Q: What does DFT (PBEsol) give for Mn₂FeGa intermetallic in P4/mmm?
A: The cell parameter a is 3.816 angstrom, the lattice constant c is 3.181 angstrom, the mass density is 8.437 g/cm^3 and the average nearest-neighbor distance is 2.484 angstrom.

Q: What does DFT (PBEsol) give for ordered AlP₀.₂₅As₀.₅Sb₀.₂₅ in I4̄ (remark: doubtful)?
A: The static k value is 12.

Task: estimate the HSE06 hybrid DFT result for ordered Sn₀.₂₅Si₀.₇₅ in Cm (biaxial ε_∥ = -1.5%, (001) plane).
Answer: softest optical mode frequency at q = 0 (negative if unstable) 58.30 cm-1

Task: estimate the DFT (PBEsol) result for ZrSc₃Au₄ intermetallic in I4mm.
Answer: calculated band gap E_g 0.0 eV

Task: estimate the HSE06 hybrid DFT result for nickel zirconium fluoride (NiZrF₆) in Fm3̄m (biaxial ε_∥ = +1.5%, (001) plane).
Answer: calculated band gap E_g 6.3 eV

Q: What does HSE06 hybrid DFT give for MgZn7SSe7 in P3m1?
A: The calculated min. direct gap is 2.541 eV.

Q: What does evGW0@r2SCAN give for ordered Mg₀.₂₅Hg₀.₂₅Zn₀.₅Te in Cm?
A: The calculated band gap E_g is 1.8 eV.

Task: estimate the DFT-LDA result for ZrGa2Al in P4/mmm.
Answer: E_form -0.5 eV atom⁻¹

Measurements on LaNbO4 (C2/c) find a refractive index of 2.105 (at 589 nm, middle principal value).
Q: What does r2SCAN meta-GGA give for lanthanum orthoniobate in P2/c?
A: The softest optical mode frequency at q = 0 (negative if unstable) is 109.5 cm-1, the mean high-frequency relative permittivity is 4.558 and the static refractive index n(0) averaged over directions is 2.135.

Q: What does LAK give for Ti₂RhPtGa₂ intermetallic in P6̄m2?
A: The N(E) within ~0.2 eV of E_F is 0.571 states/eV per atom.

Q: What does DFT (PBEsol) give for Ta₃Pt₄Cu intermetallic in Pmmm (same cell size and shape as Ta₃Ru₄Cu)?
A: The N(E) within ~0.2 eV of E_F is 0.676 states/eV per atom.

Task: estimate the PBEsol+SOC result for NbMoSeTe₃ in P3m1 (biaxial ε_∥ = +3%, (0001) plane).
Answer: N(E) within ~0.2 eV of E_F 0.608 states/eV per atom and largest local spin magnetic moment μ_spin 0.022 Bohr magnetons

Q: What does HSE12s give for Mg₄Co intermetallic in I4/m?
A: The mean atomic volume is 18 A^3/atom.

Task: estimate the rev-vdW-DF2 result for TiMoZn₄ intermetallic in P4/mmm.
Answer: mean atomic volume 15 A^3/atom

Q: What does DFT (PBEsol) give for TaAuAl intermetallic in P6₃/mmc?
A: The E_form is -0.2 eV atom⁻¹.

Task: estimate the GFN1-xTB (tight binding) result for Pb₆SSe₅ in C2/m ((100)-plane biaxial strain: +1%, cell clamped out of plane) (remark: without LO-TO splitting).
Answer: highest phonon wavenumber at q = 0 (without LO–TO splitting) 227 cm-1

Task: estimate the HISS result for Ta₃OsRu₂Fe₃Zn₃ in Imm2.
Answer: N(E) within ~0.4 eV of E_F 0.277 states/eV per atom, spin polarization near the Fermi level 6.26 % and largest local spin magnetic moment μ_spin 2.618 Bohr magnetons

Task: estimate the DFT (PBEsol) result for CsLaTe₂O₈ in P3̄m1.
Answer: modulus of rigidity (Hill average) 9.93 GPa, Hill Young's modulus E_H 24.80 GPa, stiffness matrix element C11 42.80 GPa, stiffness matrix element C12 22.67 GPa and stiffness matrix element C13 6.49 GPa

Task: estimate the N12 result for CsRbTl2Hg2S4 in P2.
Answer: mean atomic volume 39 A^3/atom

In experiments on Cd0.6Zn0.4Te (alloy, F-43m), the band gap is 1.84 eV (film, 4.5 K, exciton photoluminescence plus binding energy).
Q: What does HSE06 hybrid DFT give for ordered Cd₀.₆Zn₀.₄Te in I4̄m2?
A: The calculated min. direct gap is 1.709 eV.

Q: What does AFQMC give for BaCa₂PAs in P4mm?
A: The cohesive energy is 3.555 eV atom⁻¹.

Q: What does DFT (PBEsol) give for ordered Cd₀.₅Zn₀.₅S₀.₇₅Se₀.₂₅ in Amm2 (remark: doubtful)?
A: The static k value is 10.

Q: What does rVV10 give for TlGaSSe in P6₃mc ((0001)-plane biaxial strain: +3.6%, cell clamped out of plane)?
A: The average nearest-neighbor distance is 2.619 angstrom, the minimum first-shell coordination distance d_min of Tl is 2.715 angstrom and the d_max from Tl to its first coordination shell is 2.751 angstrom.

Task: estimate the SevenNet-0 (machine-learned potential) result for potassium rubidium cadmium arsenide (K₃RbCdAs₂) in R3m.
Answer: stiffness matrix element C44 5.74 GPa, polycrystalline Poisson's ratio ν (Hill average) 0.286, speed of sound (longitudinal, polycrystalline) 2.765 km/s, transverse sound velocity v_t of the polycrystalline aggregate 1.514 km/s and elastic Debye temperature θ_D 145.7 K